Calculated properties

At the BLYP level, Cd substituting for Pd in Sr2PdNiAs4 [Pm] (1 in 4) (remark: doubtful: the average over energy may be far from the value at the Fermi level itself, and can even change the other way) shows a density of states within about 0.4 eV of the Fermi level of 0.414 states/eV per atom.
According to MGGAC, a (1 0 0)-oriented surface of HfTi₂Si₂ [P4/mbm] (10.3 Å film) has a work function of 4.06 eV.
At the HSE06 hybrid DFT level, Lu2Si2O7 [P41212] shows a computed widest gap near the Fermi level of 6.993 eV and a computed gap between filled and empty levels of 6.993 eV. In experiments on Lu2Si2O7 (C2/m), the optical gap is 7.15 eV (10 K, exciton peak in synchrotron VUV luminescence excitation).
According to PET-MAD-S 1.6 (machine-learned potential), a neutral missing Ag atom (v_Ag) (site 3 of 3) in Ag₅Al [P4/mmm] (24-atom cell, Ag-rich) has a formation energy of 0.85 eV.
At the r2SCAN meta-GGA level, Se at the As position (Se_As) in Na₃AlAs₂ [Ibam] (1 in 16) (remark: doubtful: the moment doesn't fit the electron count, so bands are partly filled on this k-mesh) shows a net spin moment of the cell of 0.523 μB and a largest spin moment on one atom of 0.034 μB.
At the HSE06 hybrid DFT level, HfNbWC₃ [P3m1] shows a computed band gap of 0.00 eV.
According to HSE06 hybrid DFT, Cd₃TeSe₂ [C2] (remark: doubtful: it includes the strain energy of another functional's geometry) has a formation energy of -0.58 eV per atom.
According to r2SCAN meta-GGA, a (1 0 0)-oriented surface of MnPtCu₂ [I4/mmm] (3.7 Å film) has a net magnetic moment of 1.22 μB per atom.
At the HSE06 hybrid DFT level, a (0 0 1)-oriented surface of CaIrGaAl [C2/m] (21.3 Å film) shows a computed band gap of 0.00 eV.
At the MACE-MPA-0 (machine-learned potential) level, Sr2AgPdNi2Au6 [C2] shows a volume of 20.2 Å³ per atom.
According to GGA-PBEsol, Nb3As2P [Imm2] has a bulk modulus of 185 GPa.
According to rev-vdW-DF2, a neutral missing Ge atom (v_Ge) (site 4 of 6) in Ge₁₁Si [C2] (48-atom cell) has a computed gap between filled and empty levels of 0.000 eV.
At the GGA-PBEsol level, a neutral H interstitial (Hᵢ) in TaIr₂Ga [P4/mmm] (32-atom cell, from the pure elements) shows a formation energy of 0.02 eV.
At the HSE06 hybrid DFT level, a (0 0 1)-oriented surface of CrCu₈ [I4/mmm] (5.4 Å film) shows a net magnetic moment of 0.52 μB per atom.
At the GGA-PBEsol level, BeCd₂Te₃ [Cmc2₁] shows a volume of 29.3 Å³ per atom.
At the HSE06 hybrid DFT level, Ca₃Pt₄Ga₂ [C2/m] shows a computed band gap of 0.00 eV.
At the GGA-PBEsol level, a (0 1 0)-oriented surface of Ga₂Al₃AsSb₄ [Cm] (6.4 Å film) (remark: doubtful) shows a work function of 4.90 eV.
According to r2SCAN meta-GGA, Hg substituting for Al in MgZnGaAl2 [I4mm] (1 in 10) has a density of states within about 0.4 eV of the Fermi level of 0.221 states/eV per atom.
At the HSE06 hybrid DFT level, a neutral missing Mg atom (v_Mg) (site 4 of 5) in Mg₁₅Si [P6̄m2] (48-atom cell, Si-rich) (remark: doubtful: it includes the strain energy of another functional's geometry) shows a formation energy of 0.62 eV.
According to HSE06 hybrid DFT, a neutral Ir vacancy in Ba2Ir2SnSi [P4mm] (24-atom cell) has a density of states within about 0.4 eV of the Fermi level of 0.475 states/eV per atom.
At the GGA-PBEsol level, Pb₄SnS₂Se₃ [R3̄m] shows a volume of 26.9 Å³ per atom.
According to HSE06 hybrid DFT, KNa₂YCl₆ [R3̄] has a volume of 29.9 Å³ per atom.
At the HSE06 hybrid DFT level, TiMo₂Ge₆ [C222] shows a computed band gap of 0.00 eV.
At the r2SCAN meta-GGA level, Si at the O position (Si_O) in Ca₄IrO₆ [R3̄c] (1 in 24) shows a substitution energy of 5.08 eV.